Simulation summary

Calculations on NbOCl2F (space group Cmcm) with HSE06 yield a theoretical lowest direct bandgap of 2.68 eV.
With HSE06, we obtain for monoclinic ZnNiSb2F16 (space group P21/c) a theoretical lowest direct bandgap of 3.17 eV.
Experiment gives GaTe (C2/m) a band gap of 1.8 eV (layered, 0 K) and a density of 5.44 g/cm³ (monoclinic). With HSE06+D3, we obtain for m-GaTe a theoretical lowest direct bandgap of 1.56 eV, a ρ of 5.75 g/cc and a formation energy with respect to competing phases of -68 meV/atom.
Calculations on tetragonal Ca2PdH4 (space group I4/mmm) with HSE06 yield a theoretical lowest direct bandgap of 1.23 eV.
With rev-vdW-DF2, we obtain for YOBr (space group Pmmn) a theoretical lowest direct bandgap of 4.31 eV.
Calculations on cubic Sr2HfSiO6 (space group Fm-3m) with r2SCAN+rVV10 yield a theoretical lowest direct bandgap of 4.92 eV.
Calculations on monoclinic RbLiZnO2 (space group C2/c) with HSE06 yield a theoretical lowest direct bandgap of 4.08 eV.
With HSE06, we obtain for rhombohedral LaInTe2 (space group R-3m) a theoretical lowest direct bandgap of 1.57 eV.
Calculations on rhombohedral PbSn(BO3)2 (space group R-3) with HSE06 yield a theoretical lowest direct bandgap of 5.53 eV.
Calculations on calcite-type ScBO3 with r2SCAN yield a theoretical lowest direct bandgap of 4.81 eV.
As measured, CdCl2 (R-3m) has a band gap of 6.4 eV (single crystal, near-normal-incidence reflectance). Calculations on CdCl2 (space group Pnnm) with HSE06 yield a theoretical lowest direct bandgap of 4.23 eV.
With r2SCAN+rVV10, we obtain for tetragonal MgCdSiSe4 (space group I-4) a theoretical lowest direct bandgap of 2.46 eV.
Calculations on InBS3 (space group Cc) with HSE06 yield a theoretical lowest direct bandgap of 3.06 eV.
With HSE06, we obtain for hexagonal CsLuO2 (space group P63/mmc) a theoretical lowest direct bandgap of 4.44 eV.
Calculations on Na3TlI4 (space group I4/mmm) with HSE06 yield a theoretical lowest direct bandgap of 2.88 eV.